LaNiSi [I4_1md], -3% biaxial strain in the (001) plane by MACE-MPA-0 (machine-learned potential) -> volume per atom 20.0 A^3/atom
CsRb3Se6 [Cm] by PBEsol -> ΔEf -0.81 eV atom⁻¹
fluorite cerium(IV) oxide by PBE -> volume per atom 13.6 A^3/atom [measured: volume 13.18 Å³/atom (298 K, diffraction)]
Cd5Sn [R32], +2% biaxial strain in the (0001) plane by PBEsol -> a-axis length 5.399 Å, unit cell dimension c 15.90 Å, calculated density 8.448 g/cm3, mean NN distance 3.088 Å, shortest Sn nearest-neighbour distance 3.117 Å, distance from Sn to its farthest first-shell neighbor 3.213 Å
hcp platinum by revPBE -> volume per atom 15.9 A^3/atom [measured: Pt (Fm-3m): volume 15.08 Å³/atom (diffraction)]
rock-salt YbSe [Fm-3m], +1% biaxial strain in the (001) plane by HSE06 (remark: 4f levels left out) -> calculated band gap 2.67 eV [measured: unstrained YbSe (Fm-3m): optical gap 1.5 eV (optical absorption)]
GeO2 (germanium oxide) [C2/c] by PW91 -> calculated lowest direct band-gap energy E_dir 3.254 eV [measured: GeO2 (rutile, P42/mnm): band gap 4.68 eV (10 K, optical absorption)]
InNbC2 [P63mc], +1.2% biaxial strain in the (11-20) plane by PET-OMat-S (machine-learned potential) -> E_strained − E_unstrained 2.923 meV atom⁻¹, direction-averaged in-plane stress σip (positive for tension) 2.442 GPa
SnSe2 (stannic selenide), free-standing 2D crystal by WC -> valence band maximum below the vacuum level 6.07 eV
Zn2SSe [P3m1], +2.4% biaxial strain in the (0001) plane by LDA -> E_strained − E_unstrained 10.94 meV atom⁻¹, direction-averaged in-plane stress σip (positive for tension) 3.468 GPa
Ge5Si3 [P3m1] by PET-OMAD-S (machine-learned potential) -> volume per atom 21.6 A^3/atom
LiMgIn2 [F-43m] by PBEsol+SOC -> electronic density of states near the Fermi level (within about 0.2 eV) 0.489 states/eV per atom, average Fermi velocity 9.213 10⁵ m/s
Cd6S3Se2Te [P31m], -3% uniaxial strain along [1-100] by PBE -> a-axis length 7.369 Å, unit cell dimension c 7.141 Å, calculated density 5.113 g/cm3, mean NN distance 2.607 Å, shortest Cd nearest-neighbour distance 2.565 Å, distance from Cd to its farthest first-shell neighbor 2.843 Å
ScCu2AlO4 [P-3m1] by PBEsol -> volume per atom 11.3 A^3/atom
Ca2Mg4SbBi3 [Cm] by PET-MAD-S 1.6+D3(BJ) (machine-learned potential) -> ΔEf -0.76 eV atom⁻¹
Cd8S5Se3 [P3m1] by r2SCAN (remark: doubtful) -> average ε∞ 5.879, isotropically averaged refractive index n(λ → ∞) 2.425
pyrite-type zinc diselenide by PBE+D3(BJ) -> a-axis length 6.263 Å, calculated density 6.037 g/cm3, mean NN distance 2.465 Å, shortest Zn nearest-neighbor distance 2.630 Å [measured: a = 6.293 Å]
Zr2CO [P4/mmm] by PBEsol -> electronic density of states near the Fermi level (within about 0.2 eV) 0.359 states/eV per atom, average Fermi velocity 7.500 10⁵ m/s, G_Hill 139.6 GPa, Hill Young's modulus EH 350.1 GPa, c11 405.7 GPa, c12 212.0 GPa
W3MoGeSi7 [Imm2], -1.2% biaxial strain in the (001) plane by PBEsol -> a-axis length 4.496 Å, b 8.994 Å, unit cell dimension c 7.904 Å, calculated density 9.524 g/cm3, mean NN distance 2.580 Å, shortest W nearest-neighbour distance 2.567 Å
Sc4AlN5 [C2/m] by PBE -> lowest ω_opt(Γ) (< 0 if imaginary) 190.0 cm^-1
Cu2Mn2AsSb [P2_1/m], -3% uniaxial strain along [100] by SevenNet-0 (machine-learned potential) -> E_strained − E_unstrained 2.068 meV atom⁻¹, uniaxial stress (tension positive) -1.362 GPa
Ta3Mo3N4 [P4mm], +2.25% shear strain between [110] and [001] by PBE -> calculated band gap 0.00 eV
CuMnSb [I-4m2], +1% biaxial strain in the (100) plane by rev-vdW-DF2 (remark: doubtful: the average over energy may be far from the value at the Fermi level itself, and can even change the other way) -> electronic density of states near the Fermi level (within about 0.4 eV) 0.422 states/eV per atom
NbWSi4 [C2/m] by r2SCAN -> volume per atom 14.0 A^3/atom
CuZnO2 [R-3m], at 12 GPa by PBEsol -> a-axis length 2.942 Å, unit cell dimension c 14.36 Å, calculated density 7.449 g/cm3, mean NN distance 2.077 Å
Pb2SSe [R-3m] by PBE -> ΔEf -0.55 eV atom⁻¹
SnGe2SiO8 [P3], at 15 GPa by PBEsol -> conduction-band effective mass 0.64 m_e
TiSnSe4 [P-3m1], +1.5% biaxial strain in the (0001) plane by PBE -> calculated band gap 0.00 eV
AsAlN2 [P3m1], on the lattice of InAlN2 by PBEsol -> mean NN distance 1.955 Å, average distance from the As site to its 4 nearest neighbors 2.173 Å
SiGe9 [Imm2], -1% biaxial strain in the (100) plane by GFN1-xTB (tight binding) -> E_strained − E_unstrained 1.962 meV atom⁻¹, direction-averaged in-plane stress σip (positive for tension) -1.270 GPa
BaSrTi2O6 (BST 50/50) [Amm2], -1.2% biaxial strain in the (001) plane by r2SCAN -> lowest ω_opt(Γ) (< 0 if imaginary) 107.3 cm^-1
CuPt-type InGaAs2, +3.6% biaxial strain in the (0001) plane, other dimensions held by PET-OMat-S (machine-learned potential) -> E_strained − E_unstrained 25.64 meV atom⁻¹, direction-averaged in-plane stress σip (positive for tension) 3.898 GPa